DFT results

At the LDA level, Li2InSn (space group Fm-3m, no. 225) (at 8 gigapascals) shows a volume of 16.1 Å³ per atom.
According to r²SCAN+rVV10, Sn2WMoSe8 (space group Imm2, no. 44) (uniaxial strain ∥ [001]: -1.2%) has a volume of 23.1 Å³ per atom.
At the LDA level, yttrium orthoaluminate (space group R32, no. 155) (uniaxial strain ∥ [0001]: -2%) shows a calculated smallest direct gap of 3.983 eV.
At the PBEsol level, SiGe (space group P-3m1, no. 164) shows a bulk modulus of 81 GPa.
According to PBE, chalcopyrite copper aluminum disulfide (space group I-42d, no. 122) (+4.5% [100] uniaxial strain, lateral dimensions fixed) has a calculated band gap of 1.38 eV. Measurements on unstrained CuAlS2 (I-42d) find a band gap of 3.35 eV.
According to PBEsol, titanium dioxide (space group P6_222, no. 180) (remark: doubtful) has a hole mass (harmonic mean over directions) of 1.691 m_e. Experiment gives TiO2 (anatase, I41/amd) a hole mass of 0.8 m_e.
According to PBE, silicon carbide (space group P3m1, no. 156) has a lowest optical phonon at the zone centre (negative if imaginary) of 164.7 cm⁻¹ and a mean electronic relative permittivity of 7.081. As measured, SiC (phase not stated) has an electronic permittivity of 6.7 (table mostly at 300 K).
According to WC, GeTiO3 (space group Pm-3m, no. 221) (remark: doubtful) has a hole mass (harmonic mean over directions) of 1.843 m_e.